{"compound": "Ba2ScBiNb2O9", "space_group": "Cmmm", "method": "DFT (PBEsol)", "reflectance at 589 nm [%]": 5.862, "refractive index at 589 nm": 1.627, "extinction coefficient at 589 nm": 0.108, "refractive index at 193 nm": 1.787, "extinction coefficient at 193 nm": 1.280}
{"compound": "PdAu8", "space_group": "I4/mmm", "method": "SG4", "theoretical band gap [eV]": 0.00}
{"compound": "3R-molybdenum(IV) selenide", "system": "[0001] axis strained by +2%, remaining dimensions unchanged", "method": "HLE17", "remark": "doubtful: the k-points may have missed a band edge, or a crossing of bands", "mean electron mass [m_e]": 0.99, "measured": "MoSe2 (1H monolayer, P63/mmc): electron mass = 0.8 m_e (monolayer, temperature dependence of Shubnikov-de Haas oscillation amplitude)"}
{"compound": "ScTiN2", "space_group": "P4/mmm", "method": "TM", "volume [Å³/atom]": 10.4}
{"compound": "W3Si4", "space_group": "I4/mmm", "method": "DFT (PBEsol)", "remark": "without LO-TO splitting", "top optical phonon [cm-1]": 439}
{"compound": "Zr2WSi2", "space_group": "P4/mbm", "method": "r2SCAN meta-GGA", "energy of formation [eV/atom]": -0.78}
{"compound": "PbSnCdSe3", "space_group": "P2_1/m", "method": "DFT (PBEsol)", "energy of formation [eV/atom]": -0.43}
{"compound": "HfOI2", "space_group": "R3m", "system": "P = 0.5 GPa", "method": "PBE0", "onset of strong absorption (10 per μm) [eV]": 3.983, "reflectance at 589 nm [%]": 20.79, "refractive index at 589 nm": 2.676, "extinction coefficient at 589 nm": 0.000, "refractive index at 193 nm": 2.087, "extinction coefficient at 193 nm": 1.297}